Simulation summary

Experimentally, LiNbO3 (R-3) has a volume of 11.26 Å³/atom (diffraction). According to TM, ilmenite-type LiNbO3 (R-3) has a volume of 11.0 A^3/atom.